Calculated properties

Hf2YZr [Pmm2], ε = +3.6% along [001], all other strain components zero by PBEsol -> mean distance to the nearest neighbour 3.163 Å, shortest distance from Hf to its first shell of neighbours 3.120 Å, longest distance from Hf to its first shell of neighbours 3.534 Å
CrN3Nb2 [I4/mmm] by MACE-MPA-0 (machine-learned potential) (remark: not the ground state; without LO-TO splitting) -> highest zone-center phonon 474 cm⁻¹
O2Ti(B) by r²SCAN -> calculated band gap 3.2 eV; vs experimental value: band gap 3.0 eV (TiO2 (B), n-type)
10H-SiC [P3m1] by PET-OMAD-S (machine-learned potential) -> volume 10 Å³ per atom; vs experimental value: volume 10.34 Å³/atom (diffraction)
ordered Co2Hf0.5Zr0.5Si2 [C2/m], +1.5% equibiaxial strain in (100) by PBEsol -> density of states within about 0.2 eV of the Fermi level 0.608 states/eV per atom
BrKO3 [R3m], -2% equibiaxial strain in (0001) by GW (G₀W₀@PBE) -> calculated band gap 6.5 eV
LiAgCS3 [Cc] by PBEsol -> density 3.447 g/cm³, mean distance to the nearest neighbour 1.956 Å, lattice constant a 10.31 Å, lattice constant b 6.050 Å, lattice constant c 7.346 Å, β of the conventional cell 110.3 °
Cd4MnSe5 [R3m] by r²SCAN (remark: doubtful: it includes the strain energy of another functional's geometry) -> formation energy -0.8 eV per atom
MnO4P [Cmcm] by r²SCAN -> magnetic moment 0.7 μB per atom
Ni2GeSi [Pmn21], +1.2% uniaxial strain along [001] by PBE -> density of states within about 0.2 eV of the Fermi level 0.291 states/eV per atom, energy relative to the unstrained cell 0.840 meV/atom, uniaxial stress, positive in tension 1.674 GPa
AlNTi2 MAX phase by PBE -> density of states within about 0.2 eV of the Fermi level 0.467 states/eV per atom
NiO2 [I4/m] by LDA -> volume 10 Å³ per atom